monoclinic In<sub>5</sub>PAs<sub>4</sub> [Cm] / SevenNet-l3i5 (machine-learned potential) / ΔE<sub>f</sub> -0.2 eV atom⁻¹
15R-ZnS [R3m] / r²SCAN / ΔE<sub>f</sub> -1.0 eV atom⁻¹; vs measured: ZnS (sphalerite, F-43m): formation enthalpy -206 kJ/mol, or -1.068 eV/atom (298 K)
trigonal Lu<sub>2</sub>InGaSe<sub>6</sub> [P-3m1] / r²SCAN / ΔE<sub>f</sub> -1.0 eV atom⁻¹
cubic Ti<sub>4</sub>Co<sub>7</sub>Ge<sub>6</sub> [Im-3m] / PBE / ΔE<sub>f</sub> -0.5 eV atom⁻¹
rhombohedral InAl<sub>5</sub>N<sub>6</sub> [R3] / SevenNet-l3i5 (machine-learned potential) / ΔE<sub>f</sub> -1.2 eV atom⁻¹
trigonal InGa<sub>2</sub>As<sub>2</sub>Bi [P3m1] / PET-OMat-S (machine-learned potential) / ΔE<sub>f</sub> -0.1 eV atom⁻¹
tetragonal TaNbC<sub>2</sub> [P4/mmm] / AM05 / ΔE<sub>f</sub> -0.7 eV atom⁻¹
trigonal LiAg<sub>2</sub>O<sub>6</sub> [P321] / SevenNet-0 (machine-learned potential) (remark: doubtful: it relaxed to a cell whose proportions differ from the given one's by over 8%) / ΔE<sub>f</sub> 0.3 eV atom⁻¹
orthorhombic Gd<sub>3</sub>GaP<sub>3</sub> [Pnma] / PBE+U / ΔE<sub>f</sub> -1.1 eV atom⁻¹
L21 MnNi<sub>2</sub>Al / PET-OMat-S (machine-learned potential) / ΔE<sub>f</sub> -0.4 eV atom⁻¹; vs measured: MnNi2Al (alloy, Pm-3m): formation enthalpy -128 kJ/mol (high-temperature direct reaction calorimetry)
hexagonal TaWCo<sub>6</sub> [P-6m2] / rSCAN (remark: doubtful: it includes the strain energy of another functional's geometry) / ΔE<sub>f</sub> 0.0 eV atom⁻¹
tetragonal Cs<sub>2</sub>AuBiI<sub>6</sub> [P4/mmm] / SCAN (remark: doubtful: it includes the strain energy of another functional's geometry) / ΔE<sub>f</sub> -1.0 eV atom⁻¹